Computed values

compound, symmetry, case, theory, remark, result, experiment
TaNbVW, -, "(110)-oriented film, approx. thickness 11 Å, Hf instead of the outermost Nb", HSE12s, -, work function φ 4.70 eV, -
NiCu₃Al₃(112̄0), R3m, thickness t = 4.0 Å, HSEsol, doubtful: it includes the strain energy of another functional's geometry, surface energy 1.69 J m-2, -
Ca₂Zn₄InGa₃, C222, "substitutional tin on the zinc site (site 1 of 3), substitution level 1/12", HSE06, -, energy of substitution -0.05 eV, -
LaPdCuGa(112̄0), R3m, thickness t = 4.3 Å, PBEsol, -, surface energy 1.21 J m-2, -
BaMn₂Bi₂(101), I4/mmm, thickness t = 4.3 Å, HSE06, not the ground state, density of states N(E) averaged over approximately E_F ± 0.2 eV 0.377 states/eV per atom; spin polarization near the Fermi level -75.10 %; highest spin moment of any atom 4.529 μB, -
BaIrSbO₆, P312, "neutral antimony interstitial, 27-site supercell, all Δμ = 0 relative to the elemental phases", r2SCAN, doubtful, defect formation energy -1.89 eV, -
Nb₂CN, P6̄m2, "substitutional arsenic on the nitrogen site (site 2 of 2), substitution level 1/12", r2SCAN+D3(BJ)-ATM, -, density of states N(E) averaged over approximately E_F ± 0.4 eV 0.483 states/eV per atom, -
Cs₂KRbTe₄Se₂, Cm, -, HSE06, -, ρ_calc 4.093 g/cm^3; mean NN distance 2.995 Å; a 11.79 Å; cell parameter along the b axis 8.579 Å; unit-cell edge length c 8.495 Å; cell angle beta (conventional cell) 90.24 deg, -
Mg₂Sn₂GeO₈, C2/m, "neutral vacancy on the oxygen sublattice (next to 1 Ge), 26-site supercell, all Δμ = 0 relative to the elemental phases", MACE-MPA-0 (machine-learned potential), -, defect formation energy 4.62 eV, -
La2CoAlO6, R-3, "(11-20) surface, 5.4 Å film", PBEsol, doubtful, electron affinity χ 4.71 eV, -
BaCuSn, P6₃/mmc, "substitutional nickel on the copper site, substitution level 1/8", r2SCAN, -, a 4.498 Å; unit-cell edge length c 10.28 Å; average of the 3 shortest interatomic distances from the doping site 2.529 Å; volume change per atom -0.662 %, -
In2GaAlTe4, C2, "(100) surface, 10.5 Å film", HISS, "doubtful: the cells may differ in a second way, such as a distortion that only some of them made, so their differences needn't come from the stated change", electron affinity χ 4.84 eV, -
Ga5P3As2, C2, "(100) surface, 4.4 Å film", HSE06@PBE, -, calculated minimum direct band gap 0.633 eV, "GaP0.6As0.4 (alloy, F-43m): smallest direct gap = 2.16 eV (polycrystal, 1e+17 carriers per cm³, 300 K, electroreflectance)"
MnAl, Pm-3m, "Au substituting for Mn, 1 in 16", PBEsol, -, energy of substitution -0.05 eV, -
Ti₂AgAl₃, Amm2, -, r2SCAN, -, density of states N(E) averaged over approximately E_F ± 0.4 eV 0.530 states/eV per atom; spin polarization near the Fermi level -4.64 %; highest spin moment of any atom 0.574 μB, -
wattersite CrHg₅O₆, -, -, r2SCAN, -, a 11.30 Å; cell parameter along the b axis 11.82 Å; unit-cell edge length c 6.671 Å, "a = 11.274, b = 11.669, c = 6.603 Å (crystal structure determination, on the paper's own axes)"
ZrV₂B₂, I4/mmm, -, PBEsol, -, density of states N(E) averaged over approximately E_F ± 0.4 eV 0.517 states/eV per atom, -
SrAgVTe₃, P2₁/m, -, mBEEF, doubtful: it includes the strain energy of another functional's geometry, formation energy from the elements -0.86 eV/atom, -
Cd₂HgAsI₃, Pm, -, HSE06, -, calculated widest band gap in the vicinity of the Fermi level 1.576 eV; calculated HOMO-LUMO gap 1.576 eV, -
MoPt₄, I4/mmm, -, HSE06, doubtful: it includes the strain energy of another functional's geometry, formation energy from the elements -0.23 eV/atom, -
Ba₈La(100), I4/mmm, thickness t = 6.3 Å, r2SCAN, -, surface energy 0.39 J m-2, -
Pd3CuGa2, Ibam, -, MACE-MPA-0 (machine-learned potential), -, lowest optical phonon frequency at Γ (imaginary shown as negative) 44.81 cm-1, -
Ag₉Zn₂Al, P4/mmm, "neutral vacancy on the silver sublattice (site 3 of 4), 24-atom host supercell", PBEsol, -, density of states N(E) averaged over approximately E_F ± 0.4 eV 0.290 states/eV per atom, -
KScTi₂O₆, C2/c, -, PBEsol, -, formation energy from the elements -3.01 eV/atom, -